Computed values

According to DFT (r2SCAN), Y2Ni2Si3 [Cmcm, orthorhombic] has a mean Bader basin volume V_Bader of Y of 14.4 Å^3, a mean Bader basin volume V_Bader of Ni of 14.3 Å^3 and a mean Bader basin volume V_Bader of Si of 19.3 Å^3.
At the DFT (r2SCAN) level, CdZn7Se8 [F-43m, cubic] shows a B/G of 2.32, a speed of longitudinal sound waves of 4.31 km/s, a shear-wave speed cs of 2.26 km/s, a mean sound speed of 2.52 km/s, a Debye temperature θD of 262 K and a minimum lattice contribution to the thermal conductivity of 0.60 W m-1 K-1.
According to DFT (r2SCAN), Mg2MnRhAs2 [Ibam, orthorhombic] has a bulk modulus B0 of 90 GPa.
At the r2SCAN+rVV10 shifted to the HSE06 gap level, C12H14CaN8 [P21/c] shows an E_onset (direct absorption, α = 1/μm) of 5.41 eV, a theoretical absorption onset relative to the band gap of 0.20 eV, an E_onset (direct absorption, α = 10/μm) of 5.96 eV, a direct optical absorption coefficient α at λ = 589 nm of 0.00 per μm and a theoretical maximum power conversion efficiency of a 0.5 μm thick solar cell from direct absorption of 0.0 %.
At the DFT (r2SCAN) level, WZ indium phosphide shows a r2SCAN band gap before spin-orbit correction of 1.16 eV. In the lab, InP (P63mc) shows a band gap of 1.42 eV (nanostructure, 300 K, photoluminescence).
According to DFT (r2SCAN), CaYPd4 [F-43m, cubic] has an unscreened Drude plasma frequency ħω_p of 3.85 eV, a lowest plasmon energy ħω_pl of 8.28 eV, a LSPR quality factor −ε′/ε″ (λ = 633 nm) of 0.26, a solar absorptance at zero transmittance of 40 %, a T_vis of a 10 nm film of 27 % and an avg. Im ε_inter for λ from 800 to 2500 nm of 40.
According to DFT (r2SCAN), RhPd3As2 [Ibam, orthorhombic] has a Rh 4d orbital occupancy per atom of 8.2, a barycentre of the filled part of the Rh 4d band referenced to the Fermi energy of -3.51 eV, a Pd 4d orbital occupancy per atom of 9.2, a barycentre of the filled part of the Pd 4d band referenced to the Fermi energy of -3.42 eV, an As 4s orbital occupancy per atom of 1.6 and a barycentre of the filled part of the As 4s band referenced to the Fermi energy of -12.47 eV.
According to r2SCAN+U+rVV10, MnOAt2 [C2/m] has an enthalpy of formation of -0.7 eV/atom.
According to DFT (r2SCAN), Sr2Pd3Ag [R-3m, rhombohedral] has an ε2 at 0.5 eV excluding the intraband (Drude) term of 29, an ε2 at 0.75 eV excluding the intraband (Drude) term of 24, an ε2 at 1 eV excluding the intraband (Drude) term of 29, an ε2 at 1.25 eV excluding the intraband (Drude) term of 24, an ε2 at 1.5 eV excluding the intraband (Drude) term of 17 and an ε2 at 2 eV excluding the intraband (Drude) term of 18.
According to r2SCAN+rVV10, magnesium telluride (MgTe) [R-3m, rhombohedral] has a B/G of 2.28, a speed of longitudinal sound waves of 2.89 km/s, a shear-wave speed cs of 1.52 km/s, a mean sound speed of 1.70 km/s, a Debye temperature θD of 157 K and a minimum lattice contribution to the thermal conductivity of 0.32 W m-1 K-1.
According to r2SCAN+U, Na2MnIn2O6 [C2/m, monoclinic] has a magnetic moment of 0.0 μB per atom.
According to DFT (r2SCAN), Ca2NbO3N [Cmc21] has an enthalpy of formation of -2.7 eV/atom.